Calculated properties

Nb8As5P3 in P1 by PET-OMAD-S (machine-learned potential) → bulk elastic modulus 165 GPa
AlScY₂N₄ in R3m by MACE-MPA-0 (machine-learned potential) → bulk elastic modulus 185 GPa
MgMn₃C in Pm3̄m by PBEsol (remark: doubtful) → bulk elastic modulus 108 GPa
cubic CaTiO3 in Pm-3m by MACE-MPA-0+D3(BJ) (machine-learned potential) → bulk elastic modulus 187 GPa [experiment: CaTiO3 (orthorhombic perovskite, Pnma): bulk modulus 181 GPa (300 K, high-pressure XRD equation of state)]
AlScBaB₂O₇ in R3 by MACE-MPA-0 (machine-learned potential) → bulk elastic modulus 78 GPa
WMo₂NbSe₈ in Pmm2 by GFN1-xTB (tight binding) → bulk elastic modulus 49 GPa
Ga₄Te₂SeS in P3m1 by PBE+D3(BJ) → bulk elastic modulus 30 GPa
Ti5NbN6 in P-3m1 by PET-OMat-S (machine-learned potential) → bulk elastic modulus 276 GPa